First-principles data

crystal	symmetry	case	method	mean phonon thermal conductivity κph at 300 K from the Peierls-Boltzmann equation with a learned interatomic potential [W/(m K)]	lattice thermal conductivity along the most conductive direction at 300 K from the Boltzmann transport equation with a machine-learned potential [W/(m K)]	lattice thermal conductivity along the least conductive direction at 300 K (BTE, machine-learned potential) [W/(m K)]	κph anisotropy ratio (max/min, 300 K, MLFF + BTE)	orientation-averaged phonon thermal conductivity at 300 K excluding phonon-isotope scattering (BTE with MLIP force constants) [W/(m K)]	mode-averaged relative phonon linewidth ⟨Γ/ω⟩ (MLFF + BTE, 300 K) [%]	experimental value
monoclinic ZnWO4	-	temperature: 300	Boltzmann equation in PET-MAD, on a structure that the potential relaxed and DFT didn't	3.42	5.13	2.01	2.56	3.43	3.41	thermal conductivity = 4.76 W/(m K) (along a, 300 K, steady-state longitudinal heat flow)
zinc-blende GaP	-	temperature: 300	Boltzmann equation in PET-MAD, on a structure that the potential relaxed and DFT didn't	88.39	88.39	88.39	1.00	96.06	0.58	thermal conductivity = 100 W/(m K) (300 K)
ZnIn2SnP4	I-42m	temperature: 300	Boltzmann equation in PET-MAD, on a structure that the potential relaxed and DFT didn't	37.52	37.53	37.49	1.00	39.93	0.36	-
AgGa2AsSe2	I-4m2	temperature: 300	Boltzmann equation in PET-MAD, on a structure that the potential relaxed and DFT didn't	2.12	2.60	1.16	2.25	2.14	3.01	-